DFT results

When cubic yttrium hexaboride (YB6) in Pm-3m is calculated with BEEF-vdW, the lattice constant a is 4.097 Å. When it is measured, a = 4.113 Å (cubic, CsCl type).
When B2 MgAg in Pm-3m is calculated with vdW-DF-cx, the lattice constant a is 3.296 Å. In the lab, it shows a = 3.313 Å (295 K).
We ran HSEsol on fluorite ceria and found that its static permittivity is 25.7. When it is measured, the static permittivity is 26 (cubic).
We ran HISS on CuFeSe2 in P-42m (on the r2SCAN structure) and found that its calculated band gap is 1.77 eV.